Compound	Symmetry	System	Theory	Remark	Result	lab value
CrTi₃Cu₂S₈	R-3m, rhombohedral	Te replacing S (Te_S) (next to 1 Cu and 3 Ti), 1 out of 16	DFT-LDA	not the ground state; doubtful	spin polarization P close to the Fermi level 3.46 %; M_tot per cell 5.676 μ_B	-
SrSnO3	Cmcm	Si substituting for Sn, 1 in 6	DFT (PBEsol)	-	ΔE_sub -1.77 eV	-
SrAs₂SeS₃	P1, triclinic	-	TM	doubtful	hole conductivity effective mass (directional harmonic mean) 1.127 m_e	-
zinc-blende gallium(III) nitride	F-43m, cubic	vanadium replacing Ga, 1 out of 16	r2SCAN meta-GGA	-	calculated widest DOS gap near the Fermi level EF 1.783 eV; calculated energy gap between occupied and unoccupied states 0.555 eV	undoped GaN (zinc-blende, F-43m): band gap 3.27 eV (approximate value)
Co3Pd	I4/mmm	(100) surface, 7.2 Å film	DFT-LDA	-	electronic density of states near the Fermi level (within about 0.2 eV) 1.387 states/eV per atom; spin polarization P close to the Fermi level -72.83 %; maximum site-projected spin moment 1.886 μ_B	-
NiRhTa₆	Pm-3, cubic	-	LAK	doubtful: it includes the strain energy of another functional's geometry	heat of formation -0.18 eV atom⁻¹	-
ordered Mg₀.₅Zn₀.₅S	P-4m2, tetragonal	Sb replacing S (Sb_S), 1 out of 16	HSE06 hybrid DFT	-	calculated energy gap between occupied and unoccupied states 1.242 eV; M_tot per cell 1 μ_B; maximum site-projected spin moment 0.313 μ_B	-
tetragonal spinel V₂ZnO₄	-	P replacing Zn (P_Zn), 1 out of 4	HSE06 hybrid DFT	not the ground state	electronic density of states near the Fermi level (within about 0.4 eV) 0.005 states/eV per atom; M_tot per cell 17 μ_B; maximum site-projected spin moment 2.123 μ_B	-
TaLi₇O₆	R3, rhombohedral	Pt replacing Li (Pt_Li) (site 1 of 3), 1 out of 28	r2SCAN meta-GGA	-	ΔE_sub 6.36 eV	-
BaSrS2O8	P-3m1	Cl substituting for O (1-fold site), 1 in 24	r2SCAN+D4	-	M_tot per cell 1 μ_B; maximum site-projected spin moment 0.248 μ_B	-
germanium monotelluride	-	sheet	DFT-LDA	-	conduction band minimum below the vacuum level 3.80 eV	-
WCrInScO₈	P3m1, trigonal	-	HSE06 hybrid DFT	-	calculated density 4.042 g/cm^3; average nearest-neighbor distance ⟨dNN⟩ 1.822 angstrom; a-axis length 5.712 angstrom; cell parameter along the c axis 7.614 angstrom; mean separation ⟨d⟩ between chromium and its 4 closest neighbors 1.636 angstrom	-
AlCu₂Ca	R3m, rhombohedral	(11-20) facet, slab thickness = 10.4 Å	DFT (PBEsol)	-	calculated band gap 0.00 eV	-
AlBNP	P3m1	Zn substitutional on B, 1/9 substitution	HSE06 hybrid DFT	-	calculated widest DOS gap near the Fermi level EF 1.555 eV; calculated energy gap between occupied and unoccupied states 0.000 eV	-
VO2	P-1	-	DFT-LDA	-	calculated band gap 0.00 eV	band gap 0.6 eV (infrared micro-reflectance and micro-ellipsometry)
ordered Hg₀.₆Zn₀.₄Te	R3m, rhombohedral	(11-20) facet, slab thickness = 9.0 Å	r2SCAN meta-GGA	-	ionization energy 5.28 eV	-
Sn₄Au₂Pd	C2/m, monoclinic	-	r2SCAN+D3(BJ)-ATM	-	electronic density of states near the Fermi level (within about 0.2 eV) 0.325 states/eV per atom	-
Zn₂CuTi₃	P4/mmm, tetragonal	(110) facet, slab thickness = 3.9 Å	r2SCAN+D3(BJ)	-	work function 3.87 eV	-
Sn₃Cu₂	P6₃/mmc, hexagonal	(0001) facet, slab thickness = 18.8 Å	r2SCAN+rVV10	doubtful: it includes the strain energy of another functional's geometry	surface energy per unit area 0.82 J m⁻²	-
ZrCu₃NaTe₂S₂	Cmm2, orthorhombic	-	HSE06 hybrid DFT	-	calculated density 4.756 g/cm^3; average nearest-neighbor distance ⟨dNN⟩ 2.499 angstrom; a-axis length 8.210 angstrom; b 8.979 angstrom; cell parameter along the c axis 5.913 angstrom; mean separation ⟨d⟩ between tellurium and its 5 closest neighbors 2.813 angstrom	-
CuBeCsS₂	Cmme, orthorhombic	Ga replacing Be (Ga_Be), 1 out of 8	r2SCAN meta-GGA	-	ΔE_sub 2.24 eV	-
copper(II) carbodiimide	Cmcm, orthorhombic	(100) facet, slab thickness = 7.4 Å	r2SCAN meta-GGA	-	work function 5.57 eV	-
Nb6CP2	C2/m	(110) surface, 6.3 Å film	HSEsol	-	calculated band gap 0.00 eV	-
tin(II) chloride	C2/m, monoclinic	sheet, 1-layer-thick film	rVV10	-	cleavage energy Ecl 0.35 J m⁻²	-
In₂NiPt₃La₂	P3m1, trigonal	(11-20) facet, slab thickness = 9.1 Å	HSE06 hybrid DFT	-	electronic density of states near the Fermi level (within about 0.2 eV) 0.399 states/eV per atom	-
Zn₂MgN₂	P-3m1, trigonal	(10-11) facet, slab thickness = 12.8 Å	HSE06 hybrid DFT	-	average nearest-neighbor distance ⟨dNN⟩ 2.064 angstrom; distance between the top and bottom atomic planes of the slab 11.67 angstrom; shortest interatomic distance d_min 1.979 angstrom	-
Zr6FeZn	C2/m	neutral Zn vacancy, 32-atom cell, from the pure elements	r2SCAN+rVV10	doubtful: it includes the strain energy of another functional's geometry	E_f 1.49 eV	-
KRhSe2	R3m	(11-20) surface, 5.7 Å film	r2SCAN+D3(BJ)	-	surface energy per unit area 0.88 J m⁻²	-
NbHfAlO₆	P4₂nm, tetragonal	-	HISS+SOC	-	calculated min. direct gap 4.855 eV; hole conductivity effective mass (directional harmonic mean) 1.776 m_e	-
Mo₂MgSi₂	P4/mbm, tetragonal	neutral Mo vacancy (V_Mo), 30-atom supercell	r2SCAN meta-GGA	-	average displacement of first-nearest-neighbor atoms away from the defect site -0.092 angstrom; greatest distance moved by any host atom 0.129 angstrom	-
Zn₃BeS₄	P-43m, cubic	-	DFT (PBEsol)	-	electron effective mass m* 0.23 m_e	-
Bi₃Ba₄LiO₁₂	Im-3m, cubic	-	HSE06 hybrid DFT	doubtful	hole conductivity effective mass (directional harmonic mean) 1.542 m_e	-